Calculated properties

| compound | space group | case | theory | result | experiment |
|---|---|---|---|---|---|
| rock-salt rubidium fluoride | - | - | RPBE+D3 | V/N 25.5 A^3/atom | volume = 22.43 Å³/atom (diffraction) |
| rhombohedral NbNa2NO6 | R32 | - | DFT-PBEsol | V/N 14.5 A^3/atom | - |
| cubic NiVSi | F-43m | +4.5% biaxial strain in the (111) plane | MACE-MPA-0 (machine-learned potential) | V/N 14.5 A^3/atom | - |
| trigonal AlGa2As3 | P3m1 | +3% biaxial strain in the (0001) plane, other dimensions held | GFN1-xTB (tight binding) | lowest optical-branch frequency at the BZ center (negative for an imaginary mode) 45.84 1/cm | - |